crystal & space group & system & theory & calculated band gap [eV] & expt. \\
\hline
Bi2MnTe4 & - & two-dimensional crystal & rSCAN & 1.03 & - \\
Ba2ZrTiO6 & Pmm2 & - & PBE0 & 4.63 & Ba2ZrTiO6 (alloy, Pm-3m): band gap 3.3 eV (diffuse reflectance) \\